Calculations on Mo2 Nb1 Pt1 Te8 (#10) with mTASK yield a density of states within about 0.4 eV of the Fermi level of 0.575 states/eV per atom. In the lab, unstrained B2 Fe5 Si1 (tetragonal Cr5B3-type, I4/mcm) shows a = 5.556, c = 10.348 Å (X-ray powder diffraction). Calculations on B2 Fe5 Si1 (#140) (+0.8% strain applied along the [100] axis) with r2SCAN yield a lattice constant c of 10.24 Å, a density of 6.893 g/cm³, a mean distance to the nearest neighbour of 2.105 Å, a shortest distance from B to its first shell of neighbours of 1.847 Å, a longest distance from B to its first shell of neighbours of 2.237 Å and a mean transverse strain of -0.245 %. Calculations on Au2 Sb1 Sn1 (#227) with LDA (remark: doubtful: it includes the strain energy of another functional's geometry) yield an energy of formation of 0.05 eV per atom. Calculations on La1 Rh4 Si4 Sm1 (#65) (-0.5% isotropic strain within the (010) plane) with PBEsol yield a lattice constant a of 5.730 Å, a lattice constant b of 10.20 Å, a lattice constant c of 5.730 Å, a density of 8.063 g/cm³, a mean distance to the nearest neighbour of 2.536 Å and a shortest distance from Rh to its first shell of neighbours of 2.384 Å. Calculations on wurtzite InAs (P63mc) (+3% uniaxial strain along [0001], other dimensions held) with r2SCAN yield an energy relative to the unstrained cell of 8.497 meV/atom and a uniaxial stress, positive in tension of 3.145 GPa. Calculations on Ni2 O6 Sn1 Zr1 (#146) (ferromagnetic (0001) planes stacked antiferromagnetically) with optB88-vdW yield a net moment of 0.00 μB per atom. Calculations on Ca1 Ge2 Pd1 Pt1 (#119) with PBEsol+DMFT yield a largest lasting moment of a d shell in the paramagnet of 0.014 μB, a largest instantaneous moment of a d shell of 0.701 μB and a mass enhancement of the quasiparticles of 1.006. With BEEF-vdW, we obtain for Br4 Cs2 O2 U1 (#12) (remark: doubtful) a hole mass (harmonic mean over directions) of 2.632 m_e. With vdW-DF-cx, we obtain for La3RuSi (Pm-3m) a volume of 30.5 Å³ per atom. In experiments on Mg1 Pt3 (Pm-3m), the formation enthalpy is -178 kJ/mol, or -0.4612 eV/atom (powder, 298 K, solution calorimetry in tin). With TM, we obtain for Mg1 Pt3 (#139) (remark: doubtful: it includes the strain energy of another functional's geometry) an energy of formation of -0.42 eV per atom. Calculations on Ag1 As1 Cu2 Se4 (#121) with PBEsol (remark: without LO-TO splitting) yield a top optical phonon of 233 cm⁻¹. With HLE17, we obtain for Ba1 Ca1 H1 N1 (#186) a median energy of the optical transitions of 4.942 eV. Calculations on Ge2H4O2SSe (Pc) (at 3 GPa) with GAM yield a hole mass (harmonic mean over directions) of 1.085 m_e. With PBEsol, we obtain for Ba3 Ge3 Pb2 Si1 Sr3 (#5) (remark: without LO-TO splitting) a top optical phonon of 250 cm⁻¹. Calculations on NiIrSn8 (C222) with MGGAC yield a theoretical band gap of 0.00 eV. With r2SCAN, we obtain for PtAl4Sn (P4/mmm) a density of states within about 0.2 eV of the Fermi level of 0.221 states/eV per atom. Calculations on Br2 H2 Hf2 S1 Te1 (#6) with r2SCAN+D3(BJ) yield a volume of 19.5 Å³ per atom. With MACE-MPA-0 (machine-learned potential), we obtain for In2 Mn1 S6 Sn2 (#12) a volume of 23.6 Å³ per atom. With TM, we obtain for Cd3 Mn1 S3 Se1 (#123) (remark: not the ground state) a density of states within about 0.2 eV of the Fermi level of 0.065 states/eV per atom, a spin polarisation near the Fermi level of 64.94 % and a largest spin moment on one atom of 4.434 μB. Calculations on Mg1 Ni2 O5 (#63) (FM spin arrangement) with GAM yield a density of states within about 0.4 eV of the Fermi level of 0.491 states/eV per atom, a spin polarisation near the Fermi level of -31.92 % and a largest spin moment on one atom of 0.974 μB. Calculations on CsRbBrI (P4/mmm) with optB88-vdW (remark: without LO-TO splitting) yield a top optical phonon of 94 cm⁻¹. With EAM (force field), we obtain for gamma TiAl (-1% strain applied along the [001] axis) a volume of 16.7 Å³ per atom. Calculations on Nb3Si5C8 (P3m1) with PET-OMAD-S (machine-learned potential) yield a lowest optical phonon at the zone centre (negative if imaginary) of 33.66 cm⁻¹. With r2SCAN, we obtain for C1 Ga1 Re2 (#12) a density of states within about 0.2 eV of the Fermi level of 0.519 states/eV per atom and an energy relative to the P63/mmc structure of -25.27 meV/atom. With PBEsol, we obtain for Ru1 Si2 (#123) an elastic constant C13 of 110.5 GPa, an elastic constant C33 of 429.6 GPa, an elastic constant C44 of 76.30 GPa, a Poisson's ratio (Hill average) of 0.273, a longitudinal speed of sound in a polycrystal of 7.269 km/s and a transverse speed of sound in a polycrystal of 4.061 km/s. Calculations on C2H2BClF3N (P-1) with r2SCAN+D3(BJ) (remark: without LO-TO splitting) yield a top optical phonon of 3153 cm⁻¹. With PBEsol, we obtain for Mg2 N4 Si1 Sn1 (#82) (-1.5% isotropic strain within the (001) plane) an energy relative to the unstrained cell of 2.617 meV/atom and a mean in-plane stress, positive in tension of -2.345 GPa. Calculations on SrAuO2 (R-3m) with LDA yield a density of states within about 0.2 eV of the Fermi level of 1.401 states/eV per atom and a mean Fermi velocity of 1.518 10⁵ m/s. With rSCAN, we obtain for RuCo2Ni (Cm) (+1.5% shear strain between [100] and [010]) a net moment of 1.24 μB per atom. With HSE03, we obtain for Ag7 Cu2 (#162) (at 3 gigapascals) a density of states within about 0.2 eV of the Fermi level of 0.213 states/eV per atom. Calculations on Ti2MoPd (P4/mmm) with LDA yield a density of states within about 0.2 eV of the Fermi level of 0.666 states/eV per atom and a mean Fermi velocity of 3.148 10⁵ m/s. Calculations on Ba1 O6 Sr1 Zr2 (#160) (at 10 gigapascals) with PBEsol yield a lattice constant a of 5.772 Å, a lattice constant c of 14.14 Å, a density of 6.146 g/cm³ and a change in volume of -5.468 %.